We ran SevenNet-0 (machine-learned potential) on ordered Mg0.5Zn0.5O(100) (space group P4/nmm, no. 129) (4.5 Å thick) and found that its surface formation energy is 2.0 J m⁻². We ran DFT (r2SCAN) on Bi4O7 (space group P-1, no. 2) and found that its mean atomic volume is 16 Å3/atom. Experimentally, it has a volume of 15.47 Å³/atom (diffraction). We ran hybrid DFT (HSE06) on a (010) film of Pt5Ni (approximately 12 Å thick, with Pd on the outermost Pt sites) (remark: doubtful) and found that its net magnetic moment μ is 0.6 Bohr magnetons per atom. We ran DFT (PBEsol) on the (311) surface of Pt (space group Fm-3m) (7.1 Å film) and found that its density of states within about 0.2 eV of the Fermi energy is 1.722 states/eV per atom. When Ba2SiSe3S2 (space group Cm, no. 8) is calculated with MACE-MPA-0 (machine-learned potential), the bulk modulus is 24 GPa. When Mg5PdAg4(101) (space group P4/mmm, no. 123) (12.7 Å thick) is calculated with hybrid DFT (HSE06), the density of states within about 0.2 eV of the Fermi energy is 0.289 states/eV per atom. When a (010) film of InSn5 (about 14 Å thick ({110} on the underlying tetragonal axes)) is calculated with MVS, the work function φ is 4.2 eV. When Y8ON5 (space group Cmmm, no. 65) is calculated with DFT (r2SCAN), the density of states within about 0.4 eV of the Fermi energy is 0.401 states/eV per atom and the ΔE_mix vs. I4/mmm Y4N3 and I4/mmm Y4O3 is -7.070 meV per atom. We ran DFT (r2SCAN) on Ir substituting for Co in hcp Co (space group P63/mmc) (1 in 36) and found that its ΔE_sub is 0.0 eV. When elemental iron (Fe) (space group Fm-3m, no. 225) is calculated with DFT (LDA) (remark: doubtful), the highest spin magnetic moment among all atomic sites is 0.000 Bohr magnetons. Experiment gives Fe (γ (fcc)) an ordered moment of 0.7 μB (for Fe, precipitates in fcc copper, 1.5-4.6 K, neutron diffraction). When CaAg5 (space group F-43m) is calculated with hybrid DFT (HSE06), the density of states within about 0.4 eV of the Fermi energy is 0.313 states/eV per atom. We ran hybrid DFT (HSE06) on iron trifluoride (FeF3) (space group I4_1/amd, no. 141) and found that its theoretical widest band gap in the vicinity of the Fermi level is 4.742 eV, its theoretical energy gap between occupied and unoccupied states is 4.742 eV and its highest spin magnetic moment among all atomic sites is 4.275 Bohr magnetons. Experimentally, FeF3 (Fd-3m) has an ordered moment of 3.32 μB (for Fe, by neutron scattering).